{"compound": "orthorhombic GaTlBi₂", "space_group": "No. 40", "method": "PET-OMAD-S (machine-learned potential)", "average volume per atom [Å3/atom]": 36}
{"compound": "orthorhombic C₂Cl₂FNS", "space_group": "No. 19", "system": "biaxial ε∥ = +2.4%, (001) plane", "method": "HSE06+D3", "average volume per atom [Å3/atom]": 22, "observed": "unstrained C2Cl2FNS (P212121): volume 20.56 Å³/atom (193 K, diffraction)"}